Computed values

monoclinic antimony(III) sulfide (Sb2S3) in #12, 2D slab, 2 layers by PBE+D3(BJ) → mean nearest-neighbour distance 2.508 angstrom, out-of-plane distance between the outermost atoms 15.62 angstrom, avg. interlayer spacing 9.004 angstrom
cubic KNaTiF6 in F-43m, Rb on the K site, substituted fraction x = 1/4 by DFT-PBE → ΔE_sub 0.00 eV
tetragonal AlCu in #123 by PET-OMat-S (machine-learned potential) → V/N 13.3 Å3/atom [lab value: AlCu (C2/m): volume 14.03 Å³/atom (diffraction)]
cubic Bi2K in #227, Ge_{Bi} defect, 1 in 16 by DFT-PBE (remark: doubtful: the k-mesh, or the interpolation on it, may be too coarse) → density of states within about 0.4 eV of the Fermi energy 0.299 states/eV per atom
Pb2STe in C2/m, (010) surface, 17.6 Å film by DFT-PBEsol → γ_surf 0.32 J m-2
orthorhombic Ge2HfTi in #38, (010) surface, 5.7 Å film by MS2 → density of states within about 0.2 eV of the Fermi energy 0.803 states/eV per atom
Hf2TaNbWC5 in Cm by WC → density of states within about 0.4 eV of the Fermi energy 0.316 states/eV per atom
cubic AgBr4Cu3 in #215 by DFT-PBEsol → bulk elastic modulus 49 GPa
SnPtS3Se in Pm by PBE+D3(BJ) → cell parameter a 5.353 angstrom, cell length b 3.683 angstrom, c-axis length 6.327 angstrom, D_calc 6.509 g cm⁻³, mean nearest-neighbour distance 2.446 angstrom, lattice parameter β (conventional cell) 90.03 deg
cubic MoRuV2 in #225, neutral v_{Mo} defect, 32-atom cell, from the pure elements by DFT-PBEsol → defect formation energy 2.38 eV
Ni3S4 in I41/amd, Mg substituting for Ni (4-fold site), 1 in 12 by DFT (r2SCAN) → density of states within about 0.4 eV of the Fermi energy 0.594 states/eV per atom
cassiterite (stannic oxide), neutral V_{Sn} defect, 24-atom cell by PW91 → calculated largest energy gap near the Fermi level 0.320 eV, calculated gap between the highest occupied and lowest unoccupied levels 0.000 eV [lab value: undoped SnO2 (P42/mnm): band gap 3.6 eV (bulk)]
tetragonal N2ThY in #123 by DFT-PBEsol → density of states within about 0.4 eV of the Fermi energy 0.263 states/eV per atom, highest Γ-point phonon frequency of the simulation cell 375.9 cm^-1, mixing energy relative to ThN and YN in the Fm-3m structure 21.08 meV/atom
cubic nickel monoxide, neutral V_{O} defect, 32-atom cell, O-rich by vdW-DF2 (remark: doubtful: it includes the strain energy of another functional's geometry) → defect formation energy 1.81 eV
ScAlN2 in C2/m, (010) surface, 7.6 Å film by DFT-PBEsol → IP 3.86 eV
orthorhombic O9ReW2 in #65 by DFT-PBE → density of states within about 0.4 eV of the Fermi energy 0.138 states/eV per atom
tetragonal BiFS2Sr in #129 by rev-vdW-DF2 → V/N 22.8 Å3/atom [lab value: volume 22.98 Å³/atom (300 K, diffraction)]
4H-germanium, neutral V_{Ge} defect (site 2 of 2), 32-atom cell, from the pure elements by GFN1-xTB (tight binding) → defect formation energy 0.78 eV
beta-lithium gallium oxide, (100) surface, 8.1 Å film by PW91 → calculated band-gap energy 2.04 eV [lab value: bulk LiGaO2 (Pna21): band gap 5.6 eV (powder, optical band gap)]
tetragonal O2PbZn in #99, 2D slab, 4 layers by rVV10 → cleaving energy 0.66 J m-2
hexagonal GaInS2 in #186, 2D slab, 3 layers by rVV10 → hole effective mass m_h* harmonically averaged over directions 2.582 m₀
CdZnTe2 in P-4m2, neutral Cd vacancy, 32-atom cell, from the pure elements by DFT-PBE (remark: doubtful: it includes the strain energy of another functional's geometry) → defect formation energy 1.89 eV
tetragonal CoMn2Ni in #123 by MACE-MPA-0 (machine-learned potential) → V/N 12.3 Å3/atom
orthorhombic cadmium germanium diarsenide (CdGeAs2) in #38 by DFT-PBE (remark: doubtful: the average over energy may be far from the value at the Fermi level itself, and can even change the other way) → density of states within about 0.4 eV of the Fermi energy 0.288 states/eV per atom